Computed values

Q: What does WC give for LaPtBi (P-6m2) (at 2 GPa)?
A: The cell volume per atom is 25.4 Å^3/atom.

When Se (P21/c) is measured, the volume is 29.25 Å³/atom (150 K, diffraction).
Task: estimate the GGA-PBE result for Se (C2/m).
Answer: cell volume per atom 23.1 Å^3/atom

Task: estimate the vdW-DF-cx result for MoO9W2 (Cmmm) (+1% biaxial strain in the (010) plane).
Answer: cell volume per atom 15.4 Å^3/atom

Q: What does PET-OMAD-S (machine-learned potential) give for Al3RhRu4Ti2 (P4mm) (-1.5% biaxial strain in the (110) plane)?
A: The cell volume per atom is 13.3 Å^3/atom.

Measurements on NiZn (P4/mmm) find a volume of 12.19 Å³/atom (diffraction).
Q: What does GGA-PBE give for tetragonal NiZn?
A: The cell volume per atom is 12.1 Å^3/atom.

Task: estimate the MACE-MPA-0 (machine-learned potential) result for ordered Ta0.5Nb0.5P (Cm).
Answer: cell volume per atom 15.5 Å^3/atom

Q: What does GGA-PBE give for Fe3SSe2 (P-6m2) (-2.4% uniaxial strain along [1-100])?
A: The cell volume per atom is 14.9 Å^3/atom.

Q: What does LDA give for AsGaInSb (P3m1) (-1.6% biaxial strain in the (10-10) plane)?
A: The cell volume per atom is 27.1 Å^3/atom.

Q: What does SevenNet-0 (machine-learned potential) give for HfTiO4 (P-4m2)?
A: The cell volume per atom is 10.7 Å^3/atom.

Task: estimate the GFN1-xTB (tight binding) result for ordered InP0.8Sb0.2 (Imm2).
Answer: cell volume per atom 27.8 Å^3/atom

Task: estimate the rigid-ion Morse (force field) result for Ba4O10Ti3 (Cmce) (at 3 GPa).
Answer: cell volume per atom 13.6 Å^3/atom

Experimentally, KS2Y (R-3m) has a volume of 25.54 Å³/atom (293 K, diffraction).
Q: What does GGA-PBE give for KS2Y (R-3m)?
A: The cell volume per atom is 26.1 Å^3/atom.

Task: estimate the GGA-PBEsol result for CN2Nb2Zr (I4/mmm) (-1.5% biaxial strain in the (110) plane).
Answer: cell volume per atom 10.9 Å^3/atom

In experiments on BN (F-43m), the volume is 5.91 Å³/atom (diffraction).
Q: What does CHGNet 0.3.0 (machine-learned potential) give for BN (Fm-3m)?
A: The cell volume per atom is 5.6 Å^3/atom.

Task: estimate the CHGNet 0.3.0+D3(BJ) (machine-learned potential) result for FeSi-type RuSi (-0.75% uniaxial strain along [001]).
Answer: cell volume per atom 12.5 Å^3/atom

Q: What does r²SCAN give for Au2In6Sn (P-3m1) (+1.2% biaxial strain in the (0001) plane)?
A: The cell volume per atom is 26.3 Å^3/atom.